Ga3Al3Mn2 in C222, -2.4% biaxial strain in the (001) plane by PET-OMat-S (machine-learned potential) => V/N 13.8 Å3/atom
Nb2VCr2N5 in R3m by MACE-MPA-0 (machine-learned potential) => formation enthalpy -0.76 eV per atom
CO2 in Pbcn by LDA (remark: doubtful: it includes the strain energy of another functional's geometry) => energy relative to the P42/mnm phase 8.41 meV per atom
Li2AgIn in F-43m by WC => D(E) averaged from about 0.2 eV below to about 0.2 eV above EF 0.320 states/eV per atom, Fermi velocity averaged over the Fermi surface 10.38 10⁵ m/s
UAl2 in Fd-3m, +3% uniaxial strain along [001], other dimensions held by r2SCAN => magnetic moment per atom 1.01 μB per atom
Cr2AgScO8 in I-4m2, at 12 GPa by HSE06 => change in cell volume -8.760 %
Mn2GdSi2 in I4/mmm, -0.8% biaxial strain in the (001) plane by PBEsol => V/N 15.1 Å3/atom
Xe in P63/mmc, -1.2% biaxial strain in the (0001) plane by rVV10 => V/N 53.2 Å3/atom
Ta8W in I4/mmm, +1.8% shear strain between [100] and [001] by r2SCAN => mean distance to the closest neighbouring atom 2.805 Å, shortest Ta nearest-neighbour distance 2.792 Å, longest Ta–neighbour distance in the first coordination sphere 3.333 Å
Zn17Y2 in R-3m by r2SCAN => a 8.867 Å, unit cell dimension c 12.95 Å, density ρ 7.284 g/cm³, mean distance to the closest neighbouring atom 2.593 Å, shortest Zn nearest-neighbour distance 2.522 Å, longest Zn–neighbour distance in the first coordination sphere 3.140 Å; vs lab value: a = 8.971, c = 13.139 Å (single crystal, single-crystal diffraction)
Sn2Ni2SrBa in Cm, +1.5% biaxial strain in the (001) plane by r2SCAN => a 12.67 Å, unit cell dimension b 4.484 Å, unit cell dimension c 5.823 Å, density ρ 5.947 g/cm³, mean distance to the closest neighbouring atom 2.669 Å, relative change in the (001) interplanar spacing -1.249 %
FePt3 in I4/mmm, +1.5% biaxial strain in the (001) plane by PBEsol => magnetic moment per atom 0.95 μB per atom; vs lab value: unstrained FePt3 (disordered fcc, Fm-3m): saturation moment per atom = 1 μB (disordered by cold working, low temperature)